DFT results

cubic AuNi (Pm3̄m) was studied in DFT (LDA), where its formation energy equals 0.09 eV/atom.

Within MACE-MPA-0 (machine-learned potential), orthorhombic TiNb₂Mo₃ (Cmmm) is found to have a formation energy of -0.10 eV/atom.

HfPt2S6 (R-3) was studied in DD-RSH-CAM, where its calculated band gap equals 2.24 eV.

Within DFT-r2SCAN, hexagonal BaSr₅O₆ (P6̄2m) is found to have a hole mass (harmonic mean over directions) of 0.873 m_e, a highest zone-centre vibration of the computed cell of 473.5 cm⁻¹ and an energy of mixing from BaO and SrO in the P63/mmc structure of 12.76 meV/atom.

Within DFT-r2SCAN, LaYTl2Te2S2 (P2/m) is found to have an electron effective mass of 0.94 m_e.

Within rVV10, trigonal NbMoSeTe₃ (P3m1) is found to have a formation energy of -0.38 eV/atom.

Within GW (G0W0@HSE06), rhombohedral Ba₃Y₄O₉ (R3̄) (using the Ba₃In₄O₉ cell parameters) is found to have a calculated smallest direct gap of 5.641 eV. Measurements on unstrained Ba3Y4O9 (R3) find a band gap of 5.59 eV (powder, diffuse reflectance).

Within DFT-HSE06, NaLi3B2F10 (C2/m) (+0.5% biaxial strain in the (001) plane) is found to have a lowest optical phonon at the zone centre (negative if imaginary) of -87.88 cm⁻¹.

Within LAK, monoclinic BaSiSe₃ (C2/m) is found to have a volume of 30.3 Å³/atom.

orthorhombic PbGe₂S₂Se (Cmc2₁) (using the PbSn₂S₂Se cell parameters) was studied in DFT-HSE06, where its lowest optical phonon at the zone centre (negative if imaginary) equals 29.90 cm⁻¹.

rhombohedral CdGePAs (R3m) was studied in DFT-r2SCAN, where its formation energy equals -0.06 eV/atom.

monoclinic Li₂ScBiTe₄ (P2/m) was studied in DFT-PBEsol, where its formation energy equals -0.84 eV/atom.

Within DFT-PBEsol, L12 TiCo3 (Pm-3m) (+1.5% biaxial strain in the (001) plane, other dimensions held) (remark: without LO-TO splitting) is found to have a highest zone-center phonon of 282 cm-1.

Within DFT-HSE06, trigonal Ti₂CN (P3̄m1) (remark: doubtful: it includes the strain energy of another functional's geometry) is found to have a formation energy of -1.45 eV/atom.

Within DFT-PBEsol, orthorhombic Zr₂Zn₃In (Pmm2) is found to have a formation energy of -0.32 eV/atom.

Within MACE-MPA-0 (machine-learned potential), cubic perovskite SRO is found to have a volume of 12.6 Å³/atom. When SrRuO3 (Pnma) is measured, the volume is 12.08 Å³/atom (diffraction).

rhombohedral nickel carbodiimide (R3̄m) was studied in AM05, where its calculated band gap equals 0.19 eV.

Within DFT-r2SCAN, tetragonal MgTiN₂ (I4₁/amd) (remark: doubtful) is found to have a lowest optical phonon at the zone centre (negative if imaginary) of -160.1 cm⁻¹.

KAgO2 (C2/c) was studied in r²SCAN+D4, where its volume equals 19.3 Å³/atom.

trigonal Mg₅ZnTe₆ (P3̄1m) was studied in SG4, where its lowest optical phonon at the zone centre (negative if imaginary) equals 42.28 cm⁻¹.

Within SevenNet-0 (machine-learned potential), SrCaPb2O6 (Pmc21) is found to have a volume of 14.8 Å³/atom.

rhombohedral Y₂In₂AlN₅ (R3̄m) was studied in PET-OMat-S (machine-learned potential), where its volume equals 12.8 Å³/atom.

rhombohedral HgZnSSe (R3m) ((0001) plane strained biaxially by -1.5%) was studied in DFT-r2SCAN (remark: doubtful: the gap is so narrow that the bands may be crossed or inverted), where its calculated band gap equals 0.07 eV.

Within MACE-MPA-0 (machine-learned potential), tetragonal BeInAlTe₄ (I4̄) is found to have a volume of 31.7 Å³/atom.